Computed values

Crystal; Symmetry; System; experiment; Method; Remark; Result
In₅GaAl₂N₈; No. 8; -3.6% biaxial strain in the (001) plane, other dimensions held; -; GFN1-xTB (tight binding); -; "E_strained − E_unstrained 26.04 meV/atom; mean biaxial stress (tension positive) -8.154 GPa"
ordered W₀.₅Mo₀.₅O₃; No. 11; -1% uniaxial strain along [001]; -; rev-vdW-DF2; -; "lattice constant a 3.843 angstrom; unit cell dimension b 3.741 angstrom; cell length c 14.07 angstrom; volumetric mass density 6.174 g cm⁻³; avg. NN distance rNN 1.788 angstrom; distance from molybdenum to the closest atom in its first coordination shell 1.683 angstrom"
CdZn2Al2O6; R3m; -; -; DFT (PBE); -; hole conductivity effective mass (directional harmonic mean) 1.180 m_0
Cu₂NF; No. 115; at 10 GPa; -; r2SCAN+rVV10; -; mean atomic volume 11 A^3/atom
InGaAl₂N₄; No. 111; +4.5% biaxial strain in the (100) plane; -; DFT-LDA; -; calculated band gap 1.7 eV
ScCu₂InO₄; No. 12; -3% biaxial strain in the (001) plane, other dimensions held; -; DFT-LDA; -; "avg. NN distance rNN 1.841 angstrom; distance from indium to the closest atom in its first coordination shell 2.103 angstrom; maximum first-shell In–neighbour separation r_max 2.142 angstrom"
Sc₂Ge₂Te₅; No. 164; -1% uniaxial strain along [1-100]; -; rev-vdW-DF2; -; mean atomic volume 28 A^3/atom
TaReSe₄; No. 187; -; -; optB88-vdW; -; electronic density of states near the Fermi level (within about 0.2 eV) 0.764 states/eV per atom
indium arsenide; No. 194; -; InAs (F-43m): formation enthalpy -58.6 kJ/mol (298 K); r2SCAN meta-GGA; -; E_f -0.1 eV per atom
ordered MoSe₁.₅Te₀.₅; No. 156; +1.5% biaxial strain in the (0001) plane; -; DFT-LDA; doubtful; effective mass of electrons 0.67 m_0
LiMgAlF₆; No. 149; -; -; DFT (PBEsol); doubtful; hole conductivity effective mass (directional harmonic mean) 2.323 m_0
ordered CdSe₀.₂₅Te₀.₇₅; No. 6; -; -; DFT-LDA; -; mean atomic volume 32 A^3/atom
CaMgF₄; No. 123; -; -; PET-MAD-S 1.6 (machine-learned potential); -; E_f -3.9 eV per atom
VBr2; P-3m1; -; -; rSCAN; not the ground state; net magnetic moment μ 1.0 μB/atom
Cu₂PtWO₆; No. 148; -; -; PET-OMat-S (machine-learned potential); without LO-TO splitting; maximum zone-center phonon frequency (no LO-TO splitting) 705 cm^-1
FeGaO₂Br₂; -; atomically thin sheet, on the lattice of FeGaO2Cl2; -; DFT (PBEsol); doubtful; E_vac − E_CBM 5.7 eV
wurtzite boron phosphide; -; -1% biaxial strain in the (0001) plane; -; DFT (PBE); -; frequency of the lowest Γ-point optical mode (negative values denote imaginary frequencies) 215.9 cm^-1
Mg₂Zn₃S₄Se; No. 160; +4.5% biaxial strain in the (0001) plane, other dimensions held; -; DFT (PBEsol); -; effective mass of electrons 0.16 m_0
ordered In₀.₆Al₀.₄P; No. 160; -; -; r2SCAN meta-GGA; -; frequency of the lowest Γ-point optical mode (negative values denote imaginary frequencies) 44.17 cm^-1
cubic double perovskite barium iron molybdate; -; -; ordered moment 4.1 μB (for Fe, give or take 0.1, at 10 K, by neutron diffraction, on a powder); WC; -; "electronic density of states near the Fermi level (within about 0.2 eV) 0.208 states/eV per atom; degree of spin polarisation around EF -100 %; maximum local spin moment 3.568 μB"
wurtzite aluminum antimonide; -; -; -; DFT (PBE); -; frequency of the lowest Γ-point optical mode (negative values denote imaginary frequencies) 47.62 cm^-1
ZnGeO2; P4/nmm; -; -; rev-vdW-DF2; doubtful; cell length c 7.551 angstrom
Na3Mn2Ag2O6; P-31m; -; -; PBE+U; -; net magnetic moment μ 0.0 μB/atom
SnGeSb₄S₈; -; atomically thin sheet; -; DFT-LDA; -; effective mass of electrons 0.15 m_0
WSnSe4; P-6m2; -; -; DFT-LDA; -; mean atomic volume 22 A^3/atom
Mn3WP2As2; Pm; -; -; PET-OMat-S (machine-learned potential); without LO-TO splitting; maximum zone-center phonon frequency (no LO-TO splitting) 355 cm^-1
Ba3TaTi2O9; P4/mmm; at 9 GPa; -; SevenNet-0 (machine-learned potential); -; mean atomic volume 13 A^3/atom
PbHgS₂; No. 187; -; -; DFT-LDA; doubtful: it includes the strain energy of another functional's geometry; E_f -0.2 eV per atom
Ni₃Ag₂CuSn₂; No. 6; +1.5% biaxial strain in the (010) plane; -; DFT (PBEsol); -; "electronic density of states near the Fermi level (within about 0.2 eV) 0.485 states/eV per atom; E_strained − E_unstrained 3.575 meV/atom; mean biaxial stress (tension positive) 2.698 GPa"
PZT 50/50; No. 44; +3% shear strain between [010] and [001]; -; HSEsol; -; calculated band gap 3.9 eV
ordered Zr₀.₂Ti₀.₈N; No. 71; +1% biaxial strain in the (001) plane; -; r2SCAN meta-GGA; -; "maximum first-shell N–neighbour separation r_max 2.229 angstrom; lattice strain perpendicular to the (001) planes -0.610 %"
Ta₂Nb₃VN₆; No. 156; P3m1 order with 5% unlike pairs; -; r2SCAN meta-GGA; -; mean atomic volume 10 A^3/atom